First-principles data

TaMo5 in C2/m, No. 12; DFT-HSE06; volume 15.8 Å³/atom
TaRh3Co3Al in Amm2, No. 38; DFT-PBEsol; volume 12.7 Å³/atom
Y2CS in P6_3/mmc, No. 194; DFT-PBEsol; volume 18.6 Å³/atom
zinc diarsenide in P2_1/c, No. 14; DFT-r2SCAN; volume 23.3 Å³/atom; vs expt.: volume = 23.29 Å³/atom (diffraction)
Sc3Pt2Cu3 in P-62m; DFT-r2SCAN; volume 17.1 Å³/atom
Mg6Pd2AlGa in Pmm2, No. 25; DFT-r2SCAN; volume 19.0 Å³/atom
nitinol in P4/nmm, No. 129; PET-OMat-S (machine-learned potential); volume 13.6 Å³/atom; vs expt.: TiNi (P21/m): volume = 13.69 Å³/atom (diffraction)
Ca4Ag2CN in Amm2, No. 38; DFT-r2SCAN; volume 21.1 Å³/atom